First-principles data

Crystal, Symmetry, Case, Method, Remark, Result, measured
Li2MgAl20, I4/mmm, -, r2SCAN meta-GGA, -, density ρ 2.56 g/cm3; atomisation energy per atom 3.35 eV/atom; Fermi-level density of states 0.336 per eV per atom, -
triclinic SnAg4Ge3P4H12I8Br4, "P1, no. 1", -, HSE06 hybrid DFT, -, formation energy per atom -0.31 eV/atom, -
tetragonal PZT 50/50, "I4mm, no. 107", "neutral missing O atom, μ_O at the O-rich limit", r2SCAN meta-GGA, -, ΔE_f 5.19 eV, -
tetragonal Hf2MgON2, "P4/nmm, no. 129", -, r2SCAN meta-GGA, -, formation energy per atom -2.17 eV/atom, -
tetragonal Al2La9BaN8, "P4mm, no. 99", -, r2SCAN meta-GGA, -, average volume per atom 21.3 Å^3/atom, -
monoclinic BeAg2SiSe2S2, "Pc, no. 7", carriers: holes, "HSE06 with spin-orbit coupling where it matters, at 300 K", -, "m*_DOS,h (HSE06) 0.86 m0", -
tetragonal cesium sulfide, "I4/mcm, no. 140", (301) face, r²SCAN+rVV10, perhaps lowered by a distortion, γ_surf 0.19 J m⁻², -
gamma2-Zn3Au, -, -, r2SCAN meta-GGA, -, modulus of elasticity in shear 33 GPa; E 89 GPa, -
orthorhombic PaCu7LaBa16Te7O48, "Cmmm, no. 65", -, r²SCAN+U, the magnetic order is undecided, net magnetic moment μ 0.01 Bohr magnetons per atom, -
tetragonal ZnLi2GeSe4, "I-4, no. 82", start: r²SCAN, GW (G0W0@r²SCAN), -, computed band gap 3.45 eV, "ZnLi2GeSe4 (Pc): band gap = 2.5 eV (powder, diffuse reflectance)"
Na3Ni2O6, C2/m, -, r2SCAN meta-GGA, -, formation energy per atom -1.13 eV/atom, -
tetragonal In4RbAs3S2, "P-4m2, no. 115", -, G0W0@r²SCAN (with r²SCAN's spin-orbit coupling added), -, computed spin-orbit-corrected G0W0 minimum direct gap 1.07 eV; lowest direct bandgap relative to the fundamental bandgap (one-shot GW with spin-orbit interaction) 0.00 eV, -
triclinic Nb7ScNa26O32, "P1, no. 1", -, r2SCAN meta-GGA, -, bulk modulus B_0 73 GPa, -
rhombohedral Ba3LuAs3O12, "R3c, no. 161", -, HSE06 hybrid DFT, -, computed band gap 5.57 eV, -
rhombohedral Sn4ZnPt5Pd4Sc5, "R3m, no. 160", (11-20) face, r2SCAN meta-GGA, -, work function 4.02 eV, -
monoclinic silver indium tungstate, "P2/c, no. 13", -, DD-r²SCANH with spin-orbit coupling, -, computed band gap 4.40 eV, "AgInW2O8 (P2/c): band gap = 3.12 eV (nanostructure, UV-vis diffuse reflectance)"